DFT results

zirconium phosphide (Zr3P) [No. 86], (211) facet
functional: DFT-r2SCAN
surface formation energy: 1.87 J m-2

Ti-Ni-Zn compound Ti3NiZn2 [No. 164], (21-32) facet
functional: r2SCAN+rVV10
electron work function: 3.84 eV

Ta2V3Os [R-3m]
functional: DFT-r2SCAN
formation energy per atom: -0.37 eV per atom

Sr-Pd-Au compound SrPd4Au8 [No. 139]
functional: DFT-r2SCAN
calculated E_gap: 0.00 eV

strontium chromium fluoride (SrCrF4) [No. 140]
functional: r2SCAN+U
volume per atom: 14.7 Å³/atom
measured: volume 14.64 Å³/atom (diffraction)

HgCdTeS [No. 24]
functional: r2SCAN+rVV10
ρ: 6.62 g/cc
energy relative to the most stable decomposition products: 78 meV atom⁻¹
cohesive energy per atom: 2.31 eV per atom

Ni-Ag-Au compound NiAg40Au15 [No. 1]
functional: DFT-r2SCAN
net magnetic moment μ: 0.00 μ_B/atom

Sb3S2 [No. 12]
functional: r2SCAN+D4
calculated E_gap: 0.45 eV